Simulation summary

Compound  Space group  Case  Functional  Remark  Result  experiment
Na2O  Fm-3m  -  DFT (LDA)  -  theoretical minimum direct energy gap 2.204 eV  -
IrPt2NiSi4  Pm  -  DFT-PBEsol  -  near-Fermi-level density of states (DOS, window half-width ≈ 0.2 eV) 0.247 states/eV per atom  -
rutile ZnF2  P42/mnm  +1.6% uniaxial strain along [100]  LDA (VWN)  -  theoretical energy gap 3.39 eV  unstrained ZnF2 (P42/mnm): band gap 7.0 eV
Ca2H3AsO6  P-62m  -  r2SCAN+D3(BJ)-ATM  -  total (electronic + ionic) dielectric constant 29.9  -
Ti4Si3Ge  P2/m  +0.8% strain applied along the [001] axis  DFT-PBEsol  -  near-Fermi-level density of states (DOS, window half-width ≈ 0.2 eV) 0.523 states/eV per atom; energy relative to the unstrained structure 0.459 meV/atom; uniaxial stress (+ tensile, − compressive) 1.361 GPa  -
Ba2ZrTiO6  Fm-3m  -1.5% uniaxial strain along [111]  DFT-r2SCAN  -  energy relative to the unstrained structure 2.822 meV/atom; uniaxial stress (+ tensile, − compressive) -4.117 GPa  -
wurtzite CdTe  -  +1% strain applied along the [1-100] axis  DFT-PBE  -  theoretical energy gap 0.79 eV  CdTe (wurtzite, P63mc): band gap 1.53 eV (nanostructure, micro-photoluminescence)
SnSi5  I-4m2  -  DFT-PBE  -  conduction-band effective mass 0.29 mₑ  -
wurtzite ZnS  P63mc  -2.4% biaxial strain in the (0001) plane  WC  -  energy relative to the unstrained structure 10.32 meV/atom; ⟨σ∥⟩ (tension positive) -3.576 GPa  -
Hf2CSi  R-3m  -  PET-OMAD-S (machine-learned potential)  -  bulk modulus B 156 GPa  -
Cd6Te5Se  P31m  -  DFT-PBE  -  theoretical minimum direct energy gap 0.530 eV  -
anti-CdCl2-type Cs2O  -  -0.75% biaxial strain parallel to (0001)  DFT-PBEsol  -  mean atomic volume 33.5 Å³ per atom  unstrained Cs2O (R-3m): volume 33.10 Å³/atom (diffraction)
Ir5Ni3Ge4  Pmm2  2 GPa  SevenNet-0 (machine-learned potential)  doubtful: it relaxed to a cell whose proportions differ from the given one's by over 8%  mean atomic volume 13.8 Å³ per atom  -
RuCo3GeSi3  R3  +1.5% biaxial strain in the (0001) plane, other dimensions held  DFT-PBEsol  doubtful  energy relative to the unstrained structure 7.811 meV/atom; ⟨σ∥⟩ (tension positive) 6.773 GPa  -
TaMo5  Cmmm  -  vdW-DF-cx  doubtful: the average over energy may be far from the value at the Fermi level itself, and can even change the other way  near-Fermi-level density of states (DOS, window half-width ≈ 0.2 eV) 0.539 states/eV per atom  -
MgHgZn4S6  R3m  -  DFT (LDA)  -  ρ_calc 4.669 g cm⁻³; mean distance to the closest neighbouring atom 2.322 Å; lattice parameter a 3.830 Å; unit-cell parameter c 57.02 Å; mean distance d_avg of the 4 nearest atoms from the Hg site 2.483 Å  -
CoCuIn  P3m1  -  DFT-PBE  -  mean atomic volume 14.5 Å³ per atom  -
Ir3Ge7-type Mo3Sb7  -  +1.5% strain applied along the [111] axis  DFT-PBEsol  -  near-Fermi-level density of states (DOS, window half-width ≈ 0.4 eV) 0.839 states/eV per atom; energy relative to the unstrained structure 2.566 meV/atom; uniaxial stress (+ tensile, − compressive) 2.577 GPa  -
InGa5P6  P3m1  +1.8% shear strain between [1-100] and [11-20]  PET-OMat-S (machine-learned potential)  -  energy relative to the unstrained structure 0.922 meV/atom; stress in shear 0.763 GPa  -
hexagonal La2O3  P-3m1  +2% uniaxial strain along [0001], other dimensions held  DFT-PBE  -  theoretical minimum direct energy gap 3.969 eV  La2O3 (C-form, Ia-3): optical gap 5.6 eV (film, onset of strong absorption, UV absorption edge)
CsRbGe2Cl6  Pm  uniaxial [100] strain of +1.6%, laterally clamped  DFT-HSE06  -  theoretical minimum direct energy gap 4.712 eV  -
PbGeO3  Cm  -  DFT (LDA)  -  lattice parameter a 13.62 Å; unit cell dimension b 2.962 Å; unit-cell parameter c 7.236 Å; ρ_calc 7.611 g cm⁻³; mean distance to the closest neighbouring atom 1.909 Å; angle β between the conventional lattice vectors a and c 101.4 °  PbGeO3 (phase not stated): density 6.54 g/cm³ (single crystal)
SnSSe  -  sheet  DFT-r2SCAN  -  VBM depth below vacuum 6.50 eV  -
Ba2ScNbO6  Pmm2  -  CHGNet 0.3.0 (machine-learned potential)  -  mean atomic volume 14.6 Å³ per atom  -
rutile MgF2  P42/mnm  -  PET-OMat-S (machine-learned potential)  -  mean atomic volume 11.4 Å³ per atom  volume 10.73 Å³/atom (diffraction)
CsKMn2F6  P4/mmm  -  DFT-r2SCAN  -  magnetic moment per atom 0.00 μB/atom  -
Zr2VRe3  P6_3/mmc  -  DFT-PBE  -  lattice parameter a 5.304 Å; unit-cell parameter c 8.509 Å  -
Mg2ZrGeO6  R3  -  revTPSS  -  theoretical minimum direct energy gap 3.958 eV  -
Rb2NiAs2  Cmcm  -  DFT-PBE  -  largest on-site spin moment 0.000 μ_B  -
Mg2ReB6  P6/mmm  -  PET-OMat-S (machine-learned potential)  without LO-TO splitting  highest Γ-point phonon frequency 819 1/cm  -
Al4P2AsSb  Pmm2  -2% biaxial strain parallel to (010)  DFT-r2SCAN  doubtful  conduction-band effective mass 0.27 mₑ  -
L12 Fe3Ni  Pm-3m  -  DFT-PBEsol  doubtful  magnetic moment per atom 1.86 μB/atom  -